DFT results

## Ge2O7Sr3 (space group No. 14)
r2SCANh results
theoretical smallest valence-to-conduction band separation at the same k-point: 5.04 eV
theoretical band gap in the presence of spin-orbit coupling: 5.04 eV
density ρ: 4.43 g/cm³
energy above the convex hull of competing phases: 2 meV/atom

## CrNa2O4Rb (space group No. 11)
r2SCAN+U results
theoretical smallest valence-to-conduction band separation at the same k-point: 0.69 eV
theoretical band gap in the presence of spin-orbit coupling: 0.67 eV

## CuFSeSr (space group No. 129)
DFT-HSE06 results
theoretical smallest valence-to-conduction band separation at the same k-point: 2.49 eV
theoretical band gap in the presence of spin-orbit coupling: 2.41 eV
measured: CuFSeSr (P4/nmm): optical gap = 2.8 eV (at an unstated temperature, by optical transmission, on a film), band gap = 2.8 eV (film, UV-vis-NIR optical transmission)

## O6Sc3Y (space group No. 206)
DFT-HSE06 results
theoretical smallest valence-to-conduction band separation at the same k-point: 5.48 eV
theoretical band gap in the presence of spin-orbit coupling: 5.43 eV
density ρ: 4.22 g/cm³
energy above the convex hull of competing phases: 33 meV/atom

## F7HgNa3 (space group No. 8)
DFT-HSE06 results
theoretical smallest valence-to-conduction band separation at the same k-point: 1.16 eV

## Li8TiS6 (space group P63cm)
DFT-HSE06 results
theoretical smallest valence-to-conduction band separation at the same k-point: 3.55 eV

## ordered Mg0.75Hg0.25Se (space group No. 215)
DFT-HSE06 results
theoretical smallest valence-to-conduction band separation at the same k-point: 2.33 eV

## GaMoO4 (space group I41md)
r2SCAN+U results
theoretical smallest valence-to-conduction band separation at the same k-point: 2.22 eV
theoretical band gap in the presence of spin-orbit coupling: 2.20 eV

## Cl (space group Cmce)
DFT-HSE06 results
theoretical smallest valence-to-conduction band separation at the same k-point: 3.69 eV

## zinc orthovanadate (Zn3V2O8) (space group No. 64)
r2SCANh results
theoretical smallest valence-to-conduction band separation at the same k-point: 4.12 eV
density ρ: 4.94 g/cm³
energy above the convex hull of competing phases: 1 meV/atom
measured: band gap = 2.96 eV (powder, UV-vis absorption edge with integrating sphere), density = 5000 kg/m³

## B2K3O12Ta3 (space group No. 189)
DFT-HSE06 results
theoretical smallest valence-to-conduction band separation at the same k-point: 4.39 eV
theoretical band gap in the presence of spin-orbit coupling: 4.21 eV
measured: band gap = 4.0 eV (tungsten bronze), band gap = 4.1 eV (powder, solid-state synthesis, later study)

## pyrochlore lutetium stannate
DFT-HSE06 results
theoretical smallest valence-to-conduction band separation at the same k-point: 4.40 eV

## Sn2Te3 (space group No. 62)
DFT-HSE06 results
theoretical smallest valence-to-conduction band separation at the same k-point: 0.39 eV
theoretical band gap in the presence of spin-orbit coupling: 0.05 eV
density ρ: 6.12 g/cm³
energy above the convex hull of competing phases: 47 meV/atom

## Ca3Mo2O7 (space group Cmc21)
DFT-HSE06 results
theoretical smallest valence-to-conduction band separation at the same k-point: 1.64 eV

## Ba2In2O5 (space group Ima2)
DFT-HSE06 results
theoretical smallest valence-to-conduction band separation at the same k-point: 2.19 eV
measured: optical gap = 2.94 eV (at an unstated temperature, by diffuse reflectance spectroscopy, on a polycrystal)

## Pb3Bi2Se6 (space group R-3m)
DFT-HSE06 results
theoretical smallest valence-to-conduction band separation at the same k-point: 0.77 eV

## Ag2HgGeTe2Se2 (space group C2)
DFT-r2SCAN results
theoretical smallest valence-to-conduction band separation at the same k-point: 0.21 eV

## Al2Mg2S5 (space group No. 164)
DFT-HSE06 results
theoretical smallest valence-to-conduction band separation at the same k-point: 3.19 eV

## K4ThO4 (space group P-1)
DFT-HSE06 results
theoretical smallest valence-to-conduction band separation at the same k-point: 3.19 eV
theoretical band gap in the presence of spin-orbit coupling: 3.04 eV

## Cu3TaTe2S2 (space group Cmm2)
DFT-HSE06 results
theoretical smallest valence-to-conduction band separation at the same k-point: 2.38 eV

## Aurivillius-phase barium bismuth tantalate (space group No. 139)
DFT-HSE06 results
theoretical smallest valence-to-conduction band separation at the same k-point: 3.77 eV
density ρ: 9.20 g/cm³

## Ca2K3O6Sb (space group No. 12)
r2SCAN0 results
theoretical smallest valence-to-conduction band separation at the same k-point: 5.95 eV
density ρ: 3.86 g/cm³
energy above the convex hull of competing phases: -37 meV/atom

## FeSi-type ruthenium monosilicide (space group No. 198)
r2SCANh results
theoretical smallest valence-to-conduction band separation at the same k-point: 0.83 eV
density ρ: 8.32 g/cm³
energy above the convex hull of competing phases: -93 meV/atom
measured: band gap = 0.26 eV (electrical transport), density = 8.3 g/cm³ (cubic, T^4)

## In4O9Sc2 (space group No. 165)
DFT-HSE06 results
theoretical smallest valence-to-conduction band separation at the same k-point: 4.14 eV